Calculated properties

Crystal; Symmetry; experiment; Theory; Result
ordered HfZrMn3In0.5Ga0.5; #164; -; r2SCAN meta-GGA; "G 68 GPa; Young's modulus 163 GPa"
beta-GaSe; #194; smallest direct gap = 1.97 eV (powder, diffuse reflectance); r²SCAN+rVV10; calculated minimum direct band gap 1.46 eV
MnAl3Ge; Pmm2; -; r2SCAN meta-GGA; "theoretical density 4.18 g/cm^3; energy above the lowest-energy combination of other phases 95 meV per atom; cohesion energy 3.66 eV/atom; electronic density of states at the Fermi level N(EF) 0.36 per eV per atom"
HfNZn; #25; -; r2SCAN meta-GGA; V/N 12.8 Å3/atom
Gd2O5Ru; #62; -; HSE06 hybrid DFT; calculated minimum direct band gap 2.06 eV
Cu2Mo2O5; Pmma; -; r2SCAN meta-GGA; "theoretical density 5.73 g/cm^3; energy above the lowest-energy combination of other phases 88 meV per atom; cohesion energy 5.25 eV/atom; electronic density of states at the Fermi level N(EF) 0.21 per eV per atom"
Ir6MnMo; #187; -; r2SCAN meta-GGA; V/N 14.2 Å3/atom
CaMgPbSnTe4; #47; -; r²SCAN+rVV10; V/N 31.3 Å3/atom